As measured, PbVO3Cl (Pnma) has a band gap of 2.25 eV (powder, diffuse reflectance). We ran PBEsol with its own U and V on PbVO3Cl [Pnma, orthorhombic] (geometry optimized at the r²SCAN+rVV10 level) and found that its computed band gap is 3.29 eV.

In the lab, CdSiP2 (I-42d) shows a band gap of 2.2 eV (chalcopyrite, 298 K). When CdSiP2 [I-42d] (on the r2SCAN structure) is calculated with QSGW, the computed band gap is 2.43 eV.

We ran HSE06+D3 on KAg2SbS3 [P-1, triclinic] and found that its computed band gap is 2.51 eV.

As measured, Bi2MoO6 (Pca21) has an optical gap of 2.66 eV (powder, diffuse reflectance Tauc plot). We ran revPBE+D3 on the bismuth molybdenum oxide Bi2MoO6 [P2_1/c, monoclinic] (remark: D3 may have made this false) and found that its computed band gap is 2.35 eV.

When the barium samarium titanium oxide BaSm2Ti4O12 [Pm, monoclinic] is calculated with revPBE+D3 (remark: 4f levels left out), the computed band gap is 2.35 eV.

When monoclinic KLuW2O8 is calculated with RPBE, the computed band gap is 3.63 eV.

In experiments on C (Fd-3m), the band gap is 5.4 eV (diamond, 300 K). We ran vdW-DF3-opt2 on C [Fd-3m] and found that its computed band gap is 4.18 eV.

As measured, RbAuI3 (C2/m) has a band gap of 1.11 eV (distorted double perovskite, monoclinic, powder absorption spectroscopy). We ran CAM-B3LYP on RbAuI3 [C2/m] (on the r2SCAN+rVV10 structure) and found that its computed band gap is 2.91 eV.

Experiment gives Sb2O3 (Fd-3m) a band gap of 4.2 eV (senarmontite). We ran BEEF-vdW on Sb2O3 [Fd-3m] and found that its computed band gap is 3.58 eV.

We ran PBEsol-1/2 on tetragonal LaOCl [P4/nmm, tetragonal] (geometry: r2SCAN) and found that its computed band gap is 6.20 eV.

Measurements on Ag5IO6 (R-3c) find a band gap of 1.4 eV (optical). When Ag5IO6 [R-3c, rhombohedral] is calculated with HSEsol, the computed band gap is 1.11 eV.

As measured, Cs2NaFeCl6 (Fm-3m) has an optical gap of 2.1 eV (roughly, at room temperature, by optical absorption and photoluminescence, on a single crystal). When double perovskite Cs2NaFeCl6 [Fm-3m] is calculated with BLYP, the computed band gap is 0.83 eV.

Experimentally, Tl2S (R3) has a band gap of 1.12 eV (anti-CdI2-type superstructure, optical absorption). We ran RPBE on carlinite (Tl2S) and found that its computed band gap is 1.19 eV.

When rock-salt LiH (geometry: r2SCAN) is calculated with r2SCAN0, the computed band gap is 5.09 eV.

We ran r2SCAN0 on barite-type PbSO4 and found that its computed band gap is 6.72 eV.

As measured, Rb4Ge(P2Se6)2 (orthorhombic) has a band gap of 2.0 eV. We ran G₀W₀@r2SCAN, plus r2SCAN's shift by spin-orbit coupling on Rb4Ge(P2Se6)2 [Pca2_1, orthorhombic] (geometry optimized at the r²SCAN+rVV10 level) and found that its computed band gap is 2.75 eV.